With DFT-PBEsol, we obtain for L10 FePd (under 1.5 GPa pressure) a net moment of 1.62 μB per atom. In the lab, Fe0.5Pd0.5 (alloy, Fm-3m) at ambient pressure shows a saturation moment per atom of 1.604 μB.